Simulation summary

DFT (PBEsol) predicts that Ba2NbZrO6 (P4/mmm) has a mass density of 6.506 g cm⁻³, an average nearest-neighbor distance of 2.223 Å, a lattice parameter a of 4.134 Å, a c of 8.286 Å and an average distance from the Nb site to its 6 nearest neighbors of 2.052 Å.
GLLB-SC gives HfGe2TiO8 (C2/m) (+1% biaxial strain in the (010) plane) an average electron effective mass of 0.56 mₑ.
vdW-DF2 gives ZrTaNb4N6 (C2/m) ((100) plane strained biaxially by +1%) a computed band gap E_g of 0.00 eV.
MS2 gives chalcopyrite ZnSiAs2 (I-42d) an average electron effective mass of 0.34 mₑ.
DFT (PBEsol) gives FeGa13 (C2/m) an average volume per atom of 17.0 Å3/atom.
In the lab, unstrained ZrSi2 (Cmcm) shows a volume of 16.79 Å³/atom (diffraction). DFT (PBEsol) gives C49 ZrSi2 ((001) plane strained biaxially by -0.5%) an average volume per atom of 16.2 Å3/atom.
Experimentally, GeS0.25Se0.75 (alloy, Pnma) has a band gap of 1.27 eV (nanostructure, diffuse reflectance). HSE06@PBE predicts that ordered GeS0.25Se0.75 (Pm) ((001) plane strained biaxially by +3.6%) has a computed band gap E_g of 1.41 eV.
DFT (PBEsol) predicts that Pb2AsPS6 (C2/m) (remark: doubtful: it includes the strain energy of another functional's geometry) has a formation energy per atom of -0.12 eV per atom.
DFT (PBE) gives Li5TaO5 (C2/m) (+0.8% uniaxial strain along [100]) an energy difference ΔE with respect to the unstrained lattice of 0.188 meV/atom and a uniaxial stress (+ tensile, − compressive) of 1.121 GPa.
In the lab, GaAs (F-43m) shows a transverse speed of sound of 3.35 km/s (single crystal, 300 K, piezoelectrically active shear mode). In the lab, GaAs (zincblende, F-43m) shows a Debye temperature of 346 K (from elastic constants). GFN1-xTB (tight binding) gives wurtzite GaAs (P63mc) a polycrystalline shear wave velocity of 2.444 km s⁻¹ and a θ_D from the mean sound velocity of 280.5 K.
DFT (PBE) gives ordered Ba0.5Sr0.5ZrO3 (Pmm2) a mass density of 5.612 g cm⁻³, an average nearest-neighbor distance of 2.242 Å, a lattice parameter a of 4.204 Å, a unit cell dimension b of 8.405 Å, a c of 4.215 Å and an average distance from the Zr site to its 6 nearest neighbors of 2.105 Å.
Experiment gives Cu (Fm-3m) a density of 8.9 g/cm³ (fcc) and a = 3.615 Å (face-centered cubic, 300 K). DFT (PBEsol) gives Cu (Fm-3m) a mass density of 9.396 g cm⁻³, an average nearest-neighbor distance of 2.514 Å, a lattice parameter a of 3.555 Å and an average distance from the Cu site to its 12 nearest neighbors of 2.514 Å.
r2SCAN meta-GGA gives TaNb2VO10 (Pm) (+1% [010] uniaxial strain) an average electron effective mass of 2.23 mₑ.
MACE-MPA-0 (machine-learned potential) predicts that Hf2NbO6 (P-3m1) (remark: without LO-TO splitting) has an ω_max(Γ) of 595 1/cm.
DFT (PBEsol) predicts that TiNbCSi (R3m) has an average volume per atom of 13.3 Å3/atom.
Experimentally, LaAlO3 (perovskite, R-3c) has a band gap of 5.6 eV. DFT-LDA gives LaAlO3 (I4/mcm) a computed minimum direct energy gap of 3.560 eV.
When InSb (F-43m) is measured, the highest zone-centre phonon is 184.8 cm⁻¹. r2SCAN meta-GGA predicts that NaCl-type InSb (remark: without LO-TO splitting) has an ω_max(Γ) of 100 1/cm.
DFT (PBEsol) gives ordered In0.5Al0.5N (Cm) a formation energy per atom of -0.66 eV per atom.
Tersoff (force field) gives an atomically thin sheet of BN (under an in-plane biaxial strain of -1%) (remark: without LO-TO splitting) an ω_max(Γ) of 1727 1/cm.
PET-MAD-S 1.6 (machine-learned potential) predicts that YSc (P-6m2) (uniaxial ε_[0001] = +1.5%, ε_⊥ = 0) has an energy difference ΔE with respect to the unstrained lattice of 1.708 meV/atom and a uniaxial stress (+ tensile, − compressive) of 1.221 GPa.
PET-OMAD-S (machine-learned potential) gives Sn3CGe2 (I-4m2) a bulk modulus B_0 of 68 GPa.
DFT (PBEsol) predicts that ordered W0.75Mo0.25S2 (P-6m2) (remark: doubtful: it includes the strain energy of another functional's geometry) has a formation energy per atom of -0.94 eV per atom.
PBE0@PBE predicts that Mg7PbSe6Te2 (Amm2) has a computed band gap E_g of 3.10 eV.
PET-OMat-S (machine-learned potential) predicts that Li2Ni3Ga (R-3m) ((10-10)-plane biaxial strain: +2%, cell clamped out of plane) has an energy difference ΔE with respect to the unstrained lattice of 7.293 meV/atom and an average in-plane stress (σ_xx + σ_yy)/2 (tensile > 0) of 4.289 GPa.
SevenNet-l3i5 (machine-learned potential) gives alpha-NaAlO2 an average volume per atom of 9.8 Å3/atom.
DFT (PBE) gives Zr2SnO3 (P-6m2) (lattice fixed to that of Zr2PbO3) (remark: doubtful: it relaxed to a cell whose proportions differ from the given one's by over 8%) a computed band gap E_g of 0.00 eV.
r2SCAN+D3(BJ) gives NaYZr2O6 (Amm2) (at p = 6 GPa) an average electron effective mass of 0.51 mₑ.
DFT (PBEsol) gives Ga3P2Sb (P3m1) (lattice fixed to that of Ga3As2Sb) an average nearest-neighbor distance of 2.453 Å and an average distance from the P site to its 4 nearest neighbors of 2.468 Å.
DFT (PBE) gives ZrSi3C2Ge2 (P3m1) a density of electronic states g(E) within roughly 0.2 eV on either side of the Fermi level of 0.308 states/eV per atom.
DFT (PBE) predicts that GaAlNP (P3m1) has a wavenumber of the lowest-lying optical phonon at the Brillouin zone centre (negative if imaginary) of 112.1 1/cm.
BLYP gives NiCu (Pm-3m) (remark: doubtful) a magnetic moment per atom of 0.09 μB/atom.
r2SCAN meta-GGA gives PbTi2SnO6 (P4/mmm) a computed band gap E_g of 1.43 eV.